First-principles data

Interstitial vanadium (V, which isn't a vacancy) in diamond cubic Si (Fd-3m) (charge 0, spin 5/2, about Td symmetry) was studied in DD-PBE0 on HSE06 geometries (remark: the ground state is unsure), where its sum of Si atomic spin populations equals 2.36 electrons and its sum of V atomic spin populations equals 2.64 electrons. Within r2SCAN, wurtzite GaN alloyed with Lu at 8.33% of the cation sites ((0001) film, +1% biaxial strain, one Ga₄₄Lu₄N₄₈ SQS, lowest-barrier unconstrained switching path found, 48 f.u.) (remark: not checked against measurements) is found to have a ferroelectric switching energy barrier of 96.6 meV per formula unit. A silver-on-silicon substitution (Ag_Si) in β-Si₃N₄ (spin magnetic moments of 1 and 0 μB in charge states -2 and -3, respectively) was studied in HISS (remark: such values missed their lab check), where its Franck–Condon energy E_FC in final charge state -2, from the ground-state geometry of initial charge state -3 equals 0.71 eV, its Huang–Rhys factor in charge state -2, starting from the geometry of charge state -3 equals 12, its effective phonon frequency ħΩ for charge state -2 in the -2/-3 configuration coordinate diagram equals 50 meV, its Franck–Condon energy E_FC in final charge state -3, from the ground-state geometry of initial charge state -2 equals 0.69 eV, its Huang–Rhys factor in charge state -3, starting from the geometry of charge state -2 equals 12 and its effective phonon frequency ħΩ for charge state -3 in the -2/-3 configuration coordinate diagram equals 46 meV. Within RPBE//rev-vdW-DF2, CpH adsorbed on Al/Ni-terminated NiAl(110) precovered with 6.4 Al(CH3) per nm² (surface cell area 0.94 nm²) (remark: the same calculation in rev-vdW-DF2 missed its lab check on clean surfaces; it binds differently on the clean surface) is found to have an adsorption energy difference from the bare surface (positive if weaker) of -0.39 eV. The reaction Ta-O + H2 → Ta-H + H-O of one molecule with one Ta-O bond in amorphous-phase Ta₂O₅ (before the molecule arrives at one representative 2.05 Å Ta–O bond, attacked Ta coordinated by 6 O, leaving O by 3 Ta at 108° and 124° to that bond) was studied in r2SCAN+rVV10 (remark: a learned potential made the glass), where its Bader atomic charge Q of the attacked tantalum centre equals 2.92 e and its net Bader charge on the departing O equals -1.26 e. Within PBE0-D3(BJ), the gas-phase reaction Al(CH3)F2 → AlF + CH3F (remark: not checked against measurements) is found to have a reaction enthalpy at 298 K of 330.3 kJ mol⁻¹ and a reaction entropy change, ΔS_r, at 298 K and 1 bar of 123 J/(mol K). Within ωB97X-D3(BJ), the gas-phase reaction Si(CH3)2(N(CH3)2)2 + SiH3OH → Si(CH3)2(OSiH3)(N(CH3)2) + HN(CH3)2 (second reactant: a molecular model of a lone silanol, in its smallest model; surface modeled: silica) is found to have an activation entropy at 298 K and 1 bar relative to the separated reactants on the singlet surface of -189.5 J/(mol K) and a zero-point energy of the singlet transition state relative to the separated reactants of 12.0 kJ mol⁻¹. A Ga atom (bonded to 4 O and 1 H; to 5 O without the defect; 1.81 Å from the defect) at an O vacancy holding two H (charge 0; as two H on metals; the missing O was bonded to 3 Ga; nearest metals Ga at 1.8 Å, Ga at 1.8 Å, Ga at 2.5 Å, Ga at 3.1 Å and Ga at 3.5 Å) in Ga₂O₃ with an amorphous structure was studied in r2SCAN (remark: such values missed their lab check; a learned potential made the glass), where its nuclear quadrupole coupling constant C_Q of ⁷¹Ga equals -15.8 MHz and its asymmetry parameter η of the electric field gradient tensor equals 0.44. Within RPBE//rev-vdW-DF2, the reaction CoCp(CO)2* → Co(cyclo[CCHCHCHCH])(CO)2* + H* on Si-terminated CoSi2(111) is found to have an activation energy from the adsorbed reactant of 1.02 eV and an E_TS relative to the gas-phase reactant of 1.07 eV. The reaction H(g) + Cl* → HCl(g) (abstraction by a radical) at a surface Si atom on Cl-covered Si(001)-2×1, with one Ge atom just under the site (2.36 nm² surface cell) was studied in transition-state theory on HSE06-D3(BJ)//r2SCAN+rVV10 (remark: r2SCAN+rVV10 missed its lab check on barriers), where its log10 of the gas-surface reaction rate in s⁻¹ per free site at a reactant gas pressure of 1 Torr and 400 °C equals 3.2, its log10 of the gas-surface reaction rate in s⁻¹ per free site at a reactant gas pressure of 1 Torr and 600 °C equals 3.9, its log10 of the gas-surface reaction rate in s⁻¹ per free site at a reactant gas pressure of 1 Torr and 800 °C equals 4.3 and its log10 of the gas-surface reaction rate in s⁻¹ per free site at a reactant gas pressure of 1 Torr and 1000 °C equals 4.6. a single Cl-for-O substitution in an amorphous oxide with cation composition In:Ga:Zn = 1:1:2 (charge -1, as a chloride ion, with two electrons trapped near it, with Cl bonded to Zn at 2.53 Å, In at 2.57 Å, Zn at 2.71 Å, In at 2.77 Å) was studied in r2SCAN (remark: a learned potential made the glass; in a larger cell the conduction band may take its electrons), where its largest harmonic vibrational wavenumber with only the defect atoms free to move equals 250 cm-1 and its Bader charge on that Cl atom equals -0.67 e. the gas-phase reaction GaH2(tBu) → GaH3 + Me2C=CH2 was studied in ωB97M(2)//PBE0-D3(BJ) (remark: not checked against measurements), where its reaction enthalpy at 298 K equals 83.8 kJ mol⁻¹. Within HSE06 on r2SCAN geometries, an In atom (neighbours O at 2.00, 2.15, 2.19, 2.20 and 2.26 Å; nearest metal Zn at 2.92 Å; 2.2 Å from the defect) at an O vacancy (charge +1; the missing O was bonded to 3 In and 1 Zn; nearest metals Zn at 1.8 Å, In at 2.2 Å, In at 2.3 Å, In at 2.5 Å and In at 3.6 Å) in amorphous In-Ga-Zn oxide (In:Ga:Zn = 5:1:3) (remark: not checked against measurements; a learned potential made the glass; it may ionize in a larger cell; this method's Ga and In couplings were 30 to 70% too small in two measured radicals; the isotropic part lacks core polarization; this form is never the stable one in HSE06) is found to have a ¹¹⁵In Fermi contact hyperfine coupling of 678 MHz, an A_min(¹¹⁵In) (hyperfine principal value of smallest magnitude) of 639 MHz, an intermediate-magnitude principal value of the ¹¹⁵In hyperfine tensor of 643 MHz and a principal ¹¹⁵In hyperfine coupling constant of greatest magnitude of 753 MHz. Within ωB97X-D3(BJ), gaseous SbOF2 (name: difluorooxoantimony) is found to have a harmonic vibrational wavenumber (mode 1 of 6, in increasing order) of 179 cm-1, a harmonic vibrational wavenumber (mode 2 of 6, in increasing order) of 198 cm-1, a harmonic vibrational wavenumber (mode 3 of 6, in increasing order) of 233 cm-1, a harmonic vibrational wavenumber (mode 4 of 6, in increasing order) of 611 cm-1, a harmonic vibrational wavenumber (mode 5 of 6, in increasing order) of 641 cm-1 and a harmonic vibrational wavenumber (mode 6 of 6, in increasing order) of 661 cm-1. Within LAK on r2SCAN geometries, an O atom (neighbours Ga at 1.83 Å (which has 4 O), Ga at 1.97 Å (5 O), Zn at 2.00 Å (3 O); 3.5 Å from the defect) at an O vacancy holding one H (charge 0; as H on metal; the missing O was bonded to 3 Ga; nearest metals Ga at 1.8 Å, Ga at 1.9 Å, Ga at 2.8 Å, Ga at 2.9 Å and Zn at 3.4 Å) in amorphous gallium zinc oxide with an atomic Ga:Zn ratio of 5:1 (remark: not checked against measurements; a learned potential made the glass; the structure isn't a minimum in HSE06; this form is never the stable one in HSE06) is found to have an A_iso(¹⁷O) of -30.3 MHz, a smallest-magnitude principal value of the ¹⁷O hyperfine tensor of -24.5 MHz, a principal ¹⁷O HFCC (middle in magnitude) of -24.5 MHz and a ¹⁷O hyperfine tensor eigenvalue of greatest magnitude of -41.8 MHz. Within PBEsol (partly with r2SCAN force constants) + T-matrix, Ta on Al's site in wurtzite AlN (P63mc) (charge +2) (remark: not checked against measurements; the defect's scattering is probably a little low; a weak resonance can come from the cell's size) is found to have a phonon frequency at the scattering resonance of 3.1 THz. Within rev-vdW-DF2//r2SCAN+rVV10, the reaction AlI3* → Al vacancy + AlI3(g) at a top Al atom (originally bonded to 3 F and 3 O) on fluorinated alpha-Al₂O₃(0001), 10.2 F/nm² (1.37 nm² cell of a rebuilt version of the surface) (remark: not checked against measurements; a state may be metastable; the starting site has a lower form; the surface has many rebuilt forms, and lower ones may exist) is found to have an E_des of the etch product of 2.99 eV. gaseous ZnEt(py) (name: ethyl(pyridine)zinc) was studied in ωB97M-V//ωB97X-D3(BJ) (remark: not checked against measurements), where its adiabatic electron affinity (anion is a weakly bound complex of fragments) equals 0.60 eV. Ru(CO)₄/Ru(0001) was studied in detailed balance with unit sticking on RPBE//rev-vdW-DF2 (remark: the same calculation in rev-vdW-DF2 missed its lab check on binding energies; some starts fell apart, so it may be short-lived), where its lg(k_des/s⁻¹) at T = 200 °C equals -2.9, its lg(k_des/s⁻¹) at T = 300 °C equals 1.0 and its lg(k_des/s⁻¹) at T = 400 °C equals 3.7. Within HSE06 on r2SCAN geometries, a Ga atom (neighbours O at 1.86, 1.87, 1.87 and 1.88 Å; nearest metal Ga at 3.04 Å; 2.17 Å from the defect) at an O vacancy holding one H (charge 0; as H on metal; the missing O was bonded to 3 Ga; nearest metals Ga at 1.7 Å, Ga at 1.9 Å, Ga at 2.2 Å, In at 3.1 Å and Ga at 3.4 Å) in amorphous indium gallium oxide with an atomic In:Ga ratio of 1:5 (remark: a learned potential made the glass; this form is never the stable one in HSE06) is found to have an integrated s spin density within the atom's PAW sphere of 0.001 electrons, an on-site p spin magnetisation within the PAW radius of -0.002 electrons and a net spin of d character in the atom's projector augmented-wave sphere of 0.000 electrons. Within r2SCAN ΔSCF on HSE06 geometries, an O atom (bonded to 2 Si at 1.61 to 1.65 Å with an angle of 140°; 3.2 Å from the defect's centre; 0.5 Å into the amorphous Si4O5N2 from the interface) at interstitial H (charge -1; 0.7 Å into the Si from the interface) in a stack of Si₄O₅N₂ film on the Si(001) substrate (remark: atoms' shifts narrowly missed their lab check; one small model of the interface) is found to have an E_B − ⟨E_B⟩ for O 1s (average taken inside the amorphous Si₄O₅N₂ without the defect) of -1.16 eV. Experimentally, YPb3 (Pm-3m) has a = 4.814 Å (diffraction). YPb3 (Pm-3m) was studied in PBEsol, where its a-axis length equals 4.808 Å. Within transition-state theory on ωB97M-V//PBE0-D3(BJ), the gas-phase reaction RuCl3 + SiH4 → RuHCl2 + SiH3Cl (remark: not checked against measurements; unsure, as CCSD(T) disagrees; the reactants first form a complex; oxidative addition wasn't searched) is found to have a base-10 logarithm of the per-molecule reaction rate in s⁻¹ at 200 °C and p(co-reactant) = 100 Pa of 4.1, a base-10 logarithm of the per-molecule reaction rate in s⁻¹ at 300 °C and p(co-reactant) = 100 Pa of 3.9 and a base-10 logarithm of the per-molecule reaction rate in s⁻¹ at 400 °C and p(co-reactant) = 100 Pa of 3.7. a shorted capacitor of wurtzite Al0.67Sc0.33N (0001) on Pt(111) and under Al(111) (8 cation planes thick, ordered alloy with zigzag chains of the rarer cation, fcc Pt and fcc Al strained to fit the film, abrupt single-domain model, at the top electrode) was studied in PBEsol on r2SCAN+rVV10 geometries (remark: the same calculation in r2SCAN+rVV10 missed its lab check; an electrode reconstructed; includes any change in the interface's bonding), where its change in electron Schottky barrier height on polarization reversal (P away from minus toward the electrode) equals 0.09 eV. Within rev-vdW-DF2//r2SCAN+rVV10, AlMe3 adsorbed on aminated monoclinic HfO2(001), with 3.8 bridging NH2 and 3.8 bridging OH per nm² (molecular adsorption, coverage 0.95 nm⁻²) (remark: not checked against measurements; counts from the monomer, though the vapour can be largely dimers; the surface is metastable, as it has a lower form) is found to have an electronic adsorption energy ΔE_ads, exothermic negative of -1.30 eV. Within PBE0-D3(BJ)//ωB97X-D3(BJ), gaseous NbF5(OH2) (name: aquapentafluoroniobium) (remark: not checked against measurements) is found to have an ionisation energy (vertical) of 13.50 eV, an adiabatic IE with rearrangement upon ionization of 11.50 eV, a vertical first electron affinity of 0.70 eV, an AEA of 1.53 eV and an anion vertical electron detachment energy (VEDE) of 2.50 eV. Within r2SCAN, an O atom (bonded to 1 In and 3 Zn at 1.92 to 2.13 Å) in amorphous In-Zn oxide (In:Zn = 1:3) (defect-free, quenched sample 1) (remark: such values missed their lab check; a learned potential made the glass) is found to have an oxygen-17 quadrupolar coupling C_Q of -2.96 MHz and an asymmetry parameter η of the electric field gradient tensor of 0.85. the aqueous-phase deprotonation step [SnCl₂(H₂O)₂] → [SnCl₂(OH)]⁻ + H₂O + H⁺ was studied in ωB97M-V/SMD//B3LYP-D4 with no outer waters and a literature proton hydration energy (remark: this method missed its lab check; the method's mean absolute error on like measurements is 4.1 log units), where its acid dissociation constant (pKa) at 25 °C equals 2.0 and its ΔG°_rxn(25 °C) equals 11.3 kJ mol⁻¹. Within r2SCAN on HSE06 geometries, Ga on Hf's site in HfZrO4 (Pc) (polar orthorhombic phase, Hf and Zr in alternate (001) planes, charge +1, spin 1, about C1 symmetry, nucleus: O with 1 Ga at 2.01 Å, 1 Zr at 2.35 Å and 1 Hf at 2.47 Å, with the most spin) (remark: a lower, rearranged state exists; in a test radical the isotropic part was over 25% off the all-electron value) is found to have a ¹⁷O A_iso of -51.5 MHz and an anisotropic ¹⁷O hyperfine coupling constant b (A∥ = a + 2b) of -59.6 MHz. wurtzite Ga₀.₇₅Sc₀.₂₅N alloyed with B at 2.08% of the cation sites (stress-free, one Ga₃₅Sc₁₂BN₄₈ SQS, homogeneous ferroelectric reversal along the path through the layered-hexagonal nonpolar reference) was studied in PBEsol, where its half the switched polarization along c equals 121.5 μC cm⁻². An O atom (bonded to 3 In and 1 Zn; 3.69 Å from the defect) at an O vacancy holding one H (charge -1; as H on metal; the missing O was bonded to 1 In and 2 Ga; nearest metals Ga at 1.9 Å, In at 2.0 Å, Ga at 2.7 Å, Zn at 3.1 Å and Zn at 3.3 Å) in a-InGaZnO (In:Ga:Zn = 2:1:1) was studied in HSE06 on r2SCAN geometries (remark: such values missed their lab check; a learned potential made the glass; it may ionize in a larger cell; metals trap two of the electrons, and in HSE06 such forms are almost never as stable as charge +1), where its oxygen-17 quadrupolar coupling C_Q equals 2.94 MHz. Within harmonic transition-state theory on r2SCAN+rVV10//rev-vdW-DF2, the reaction SiHN(CH3)2* → SiN(CH3)2* + H* on Si-terminated tetragonal WSi2(112) (remark: the same calculation in rev-vdW-DF2 missed its lab check on barriers; the barrier may be too low, as DFT didn't follow the whole path) is found to have a common logarithm of the rate constant of the back reaction in s⁻¹ per site, at 300 °C and unit coverages of 5.5.